| Crystal | Symmetry | System | Theory | Result | experimental value |
|---|---|---|---|---|---|
| Hg<sub>6</sub>I<sub>5</sub>Cl | P3m1 | - | r²SCAN+rVV10 | formation energy -0.31 eV/atom | - |
| AlLi<sub>2</sub>NaF<sub>6</sub> | I4<sub>1</sub>/acd | - | r2SCAN meta-GGA | formation energy -3.44 eV/atom | - |
| MnP-type RhSi | - | spin polarization neglected | r2SCAN meta-GGA | V/N 13.7 Å3/atom | RhSi (P21/c): volume 13.04 Å³/atom (diffraction) |
| SrRb<sub>2</sub>P<sub>4</sub>O<sub>12</sub> | I-4 | - | HSE06 hybrid DFT | calculated smallest direct gap 7.51 eV; calculated density 3.11 g cm⁻³; energy relative to competing phases -11 meV atom⁻¹ | - |